Calculated properties

HSE06@PBE gives the (100) ferroelectric orthorhombic HfO2 surface (10.4 Å film) (remark: doubtful: a label or description may not fit the structure that was computed) a calculated smallest valence-to-conduction band gap at the same k-point of 5.982 eV. In the lab, bulk HfO2 (monoclinic, P21/c) shows a smallest direct gap of 5.61 eV (powder, 300 K, diffuse reflectance).
r2SCAN meta-GGA predicts that alpha-quartz BeF2 (space group P3121, no. 152) has a calculated smallest valence-to-conduction band gap at the same k-point of 9.557 eV.
GGA-PBEsol predicts that the (110) surface of Pb2SeS (space group P4/mmm) (12.2 Å film) has a calculated smallest valence-to-conduction band gap at the same k-point of 1.100 eV. As measured, bulk PbS0.5Se0.5 (alloy, Fm-3m) has a band gap of 0.33 eV (300 K).
GLLB-SC predicts that ordered AlAs0.5Sb0.5 (space group P3m1, no. 156) has a calculated smallest valence-to-conduction band gap at the same k-point of 1.077 eV.
PBEsol+D3(BJ) gives the (11-20) surface of Al4P2AsSb (space group R3m) (4.1 Å film) a calculated smallest valence-to-conduction band gap at the same k-point of 1.956 eV.
PBE0@PBE predicts that the (11-20) ordered In0.5Al0.5N surface (space group P3m1, no. 156) (8.2 Å film) has a calculated smallest valence-to-conduction band gap at the same k-point of 2.835 eV. As measured, In0.5Al0.5N (alloy, wurtzite, P63mc) has an optical gap of 2.56 eV (film, sputtered on sapphire, degenerate n-type 10^20-10^21 cm-3, Burstein-Moss shifted).
GGA-PBE gives the (010) ordered CdS0.25Se0.75 surface (space group Cm, no. 8) (8.7 Å film) a calculated smallest valence-to-conduction band gap at the same k-point of 1.566 eV.
PBE0@PBE gives the (11-20) BiTlSeTe surface (space group R3m, no. 160) (6.5 Å film) a calculated smallest valence-to-conduction band gap at the same k-point of 1.435 eV.
HSE06@PBE gives the (110) rocksalt MgSe surface (space group Fm-3m, no. 225) (5.8 Å film) a calculated smallest valence-to-conduction band gap at the same k-point of 0.979 eV. As measured, bulk MgSe (zincblende, F-43m) has a band gap of 4.0 eV.
r2SCAN0+D4 predicts that ordered In0.2Ga0.4Al0.4Sb (space group R3m, no. 160) has a calculated smallest valence-to-conduction band gap at the same k-point of 1.706 eV.
GGA-PBEsol predicts that the (11-20) TiSiC2 surface (space group P63mc, no. 186) (8.1 Å film) has a calculated smallest valence-to-conduction band gap at the same k-point of 0.570 eV.
GLLB-SC predicts that zircon-type ZrSiO4 has a calculated smallest valence-to-conduction band gap at the same k-point of 8.291 eV.
PBE0@PBE gives alpha-GeSe a calculated smallest valence-to-conduction band gap at the same k-point of 1.974 eV. Measurements on it find a smallest direct gap of 1.15 eV (single crystal, room-temperature absorption).
PBE+D3(BJ) predicts that the (11-20) In2NAs surface (space group P3m1, no. 156) (5.8 Å film) has a calculated smallest valence-to-conduction band gap at the same k-point of 0.629 eV.
r2SCAN meta-GGA gives WMoO6 (space group Pmn21) a calculated smallest valence-to-conduction band gap at the same k-point of 2.467 eV.
HSE06+D3(BJ) gives the (11-20) wurtzite ZnSe surface (space group P63mc, no. 186) (11.9 Å film) a calculated smallest valence-to-conduction band gap at the same k-point of 3.052 eV. Measurements on bulk ZnSe (wurtzite, P63mc) find a band gap of 2.8 eV.